Computed values

PBE run on ZnBeSeTe (space group P3m1, trigonal), (0001) plane strained biaxially by +1.5% (remark: doubtful) finished: average ε∞ = 7.291
revPBE run on NbYO4 (space group P21/c, monoclinic) (remark: doubtful: the differences between the cells may be largely numerical noise or rounding) finished: conduction-band effective mass = 0.69 mₑ
r2SCAN+rVV10 run on SnGe6Pb (space group P3m1, trigonal) (remark: doubtful: it includes the strain energy of another functional's geometry) finished: formation energy per atom = 0.16 eV atom⁻¹
WC run on Al3InP4 (space group Amm2), +2.25% uniaxial strain along [100] finished: computed lowest direct bandgap = 1.452 eV
LDA run on ordered Zn0.25Hg0.75Te (space group P-43m, cubic) finished: mean atomic volume = 31.8 Å^3/atom
PBE run on ordered Zr0.375Ti0.625Si (space group Pmm2, orthorhombic), at a pressure of 2 GPa finished: cell parameter a = 3.704 Å, length of lattice vector b = 7.547 Å, unit-cell edge length c = 9.087 Å, ρ = 4.822 g/cc, average nearest-neighbor distance = 2.645 Å, shortest center-to-vertex distance in the Si coordination polyhedron = 2.593 Å
rSCAN run on alpha-PtTi, lattice fixed to that of MoPt finished: computed band-gap energy = 0.00 eV
SevenNet-l3i5 (machine-learned potential) run on Ta2ScAlO8 (space group P2, monoclinic) finished: mean atomic volume = 11.2 Å^3/atom
LDA run on ordered In0.5Ga1.5O3 (space group R3, rhombohedral), -1.5% strain applied along the [0001] axis finished: computed lowest direct bandgap = 2.337 eV [measured: In0.5Ga1.5O3 (alloy, monoclinic beta-Ga2O3 type (dominant), C2/m): band gap 4.55 eV (film)]
r²SCAN run on VMnNaF6 (space group P42nm, tetragonal) finished: highest spin moment of any atom = 4.630 μ_B
PBEsol run on HfGeSi2O8 (space group Imm2, orthorhombic), (001) plane strained biaxially by +2% finished: maximum first-shell Si–neighbour separation r_max = 2.061 Å, (001) out-of-plane strain = -1.094 %
r²SCAN run on ordered GaSe0.5S0.5, 2D form (remark: doubtful) finished: electron affinity = 3.74 eV